Task: estimate the RPBE result for a neutral Li vacancy in LiCl in R-3m (under +1% of biaxial strain in the (111) plane, 32-atom cell).
Answer: calculated largest gap near EF 6.724 eV and calculated energy of the lowest unoccupied state relative to the highest occupied state 0.000 eV
In the lab, undoped LiCl (NaCl structure, Fm-3m) shows a band gap of 9.4 eV.

Task: estimate the r²SCAN result for barium monoferrite (Fe2BaS4).
Answer: calculated largest gap near EF 1.183 eV and calculated energy of the lowest unoccupied state relative to the highest occupied state 1.183 eV

Task: estimate the r²SCAN result for a N dopant on an O site (N_O) (site 4 of 6) in SbTiNbO6 in P-1 (8.33% N).
Answer: calculated largest gap near EF 1.145 eV and calculated energy of the lowest unoccupied state relative to the highest occupied state 1.145 eV

Q: What does r²SCAN0 give for a neutral P-on-Al antisite in wurtzite AlP in P63mc (36-atom cell) (remark: doubtful)?
A: The calculated largest gap near EF is 1.828 eV.
Experiment gives undoped AlP (F-43m) a band gap of 2.5 eV (4 K, excitonic edge of the indirect gap).

Task: estimate the r²SCAN result for a Te dopant on an As site (Te_As) (site 1 of 6) in AlGa7As8 in Pm (1 in 16).
Answer: calculated largest gap near EF 1.006 eV and calculated energy of the lowest unoccupied state relative to the highest occupied state 0.000 eV

Task: estimate the HSE03 result for the neutral Si vacancy (V_Si) (site 1 of 2) in Si2SnGeO8 in Cmm2 (24-atom cell).
Answer: calculated largest gap near EF 2.753 eV, calculated energy of the lowest unoccupied state relative to the highest occupied state 0.052 eV, total spin moment per cell 4 μ_B and maximum atom-resolved spin moment 0.563 μ_B

Q: What does GGA-PBE give for the neutral Si vacancy (V_Si) (site 2 of 2) in kyanite (Al2SiO5) (32-atom cell)?
A: The calculated largest gap near EF is 4.288 eV and the calculated energy of the lowest unoccupied state relative to the highest occupied state is 0.108 eV.
When undoped Al2SiO5 (kyanite, P-1) is measured, the band gap is 9.4 eV (300 K, normal-incidence specular reflectance).

Task: estimate the GGA-PBE result for the neutral O vacancy (V_O) (next to 3 Sc and 1 Zn) in GaZnScO4 in R3m (28-atom cell).
Answer: calculated largest gap near EF 1.374 eV and calculated energy of the lowest unoccupied state relative to the highest occupied state 1.374 eV

Task: estimate the LDA result for ZnCdTe2 in P3m1.
Answer: calculated largest gap near EF 0.557 eV and calculated energy of the lowest unoccupied state relative to the highest occupied state 0.557 eV

Q: What does HSE06@PBE give for the neutral Se vacancy (V_Se) in Ga2TeSe in R3m (28-atom cell)?
A: The calculated largest gap near EF is 0.514 eV and the calculated energy of the lowest unoccupied state relative to the highest occupied state is 0.514 eV.
As measured, GaTe0.5Se0.5 (alloy, monoclinic, C2/m) has a band gap of 1.8 eV (nanostructure, photoluminescence).

Q: What does PBEsol+U give for the neutral F vacancy (V_F) in rutile nickel fluoride (24-atom cell)?
A: The calculated largest gap near EF is 1.991 eV and the calculated energy of the lowest unoccupied state relative to the highest occupied state is 0.042 eV.
As measured, undoped NiF2 (P42/mnm) has a band gap of 9.0 eV.

Q: What does GGA-PBEsol give for beta-GaInO3?
A: The calculated largest gap near EF is 1.617 eV and the calculated energy of the lowest unoccupied state relative to the highest occupied state is 1.617 eV.
Experiment gives GaInO3 (C2/m) a band gap of 3.3 eV (β-Ga2O3 type, approximate).